Calculated properties

With WC, we obtain for ordered RuAs1.5P0.5 (Pm) a calculated lowest direct band-gap energy E_dir of 0.831 eV.

With PBEsol, we obtain for TiBi2FeO6 (R-3) a net spin moment of 0.40 μB/atom.

Calculations on Ti4VC2N3 (R3m) with r2SCAN yield a cell parameter a of 3.010 Å, a c lattice constant of 36.69 Å, a density of 5.338 g/cc and an average distance from each atom to its closest neighbor of 2.107 Å.

Calculations on CrRu2ZnCd (Pmmn) (at the lattice parameters of CrRu2ZnGa) with PBEsol yield a density of states N(E) averaged over approximately E_F ± 0.4 eV of 0.847 states/eV per atom, a spin polarization ratio near the Fermi energy of 19.08 % and a max. atomic spin moment m_s of 0.610 μB.

Calculations on ordered Mg0.25Cd0.25Zn0.25Hg0.25Te (Pmm2) with SCAN+rVV10 yield an atomic volume of 32.3 Å3/atom.

Calculations on PdB2F8 (C2/m) with rev-vdW-DF2 yield a c lattice constant of 4.791 Å, a density of 3.294 g/cc, an average distance from each atom to its closest neighbor of 1.463 Å and a lattice angle β of the conventional cell of 107.8 degrees.

With PBEsol, we obtain for ErScP2O8 (I-4m2) a net spin moment of 0.25 μB/atom.

Calculations on SmBi2O4Cl (P4/mmm) with r2SCAN (remark: doubtful: the cell isn't fully relaxed) yield a max. atomic spin moment m_s of 4.958 μB.

When MoNi4 (I4/m) is measured, the volume is 11.66 Å³/atom (diffraction). With HISS+SOC, we obtain for D1a MoNi4 an atomic volume of 11.1 Å3/atom.

Calculations on ZrCrN2 (P-6) with PBEsol yield an enthalpy of formation of -1.06 eV/atom.

Calculations on X2-Y2SiO5 (C2/c) (+1.5% biaxial strain in the (010) plane, other dimensions held) with PBEsol (remark: doubtful) yield a hole effective mass (harmonic mean over directions) of 1.819 m_0.

With PBEsol, we obtain for In3GaTa4O16 (C2) an enthalpy of formation of -2.45 eV/atom.

Calculations on Pb7Bi3O2 (I4/mmm) with MACE-MPA-0 (machine-learned potential) yield an enthalpy of formation of -0.32 eV/atom.

With MACE-MPA-0 (machine-learned potential), we obtain for RbHg4P3 (R-3m) a lowest optical phonon frequency at Γ (imaginary shown as negative) of -27.32 cm-1.

With vdW-DF2, we obtain for Ti4Pd (I4/mmm) (remark: doubtful: it includes the strain energy of another functional's geometry) an enthalpy of formation of -0.19 eV/atom.

With PET-OMat-S (machine-learned potential), we obtain for Ba2Zn7Cd (P-4m2) (remark: doubtful: it relaxed to a cell whose proportions differ from the given one's by over 8%) an elastic constant C44 of 20.59 GPa, a ν_VRH of 0.341, an aggregate compressional wave velocity V_P of 3.066 km s⁻¹, a polycrystalline shear wave velocity of 1.505 km s⁻¹ and a θ_D from elastic constants of 175.4 K.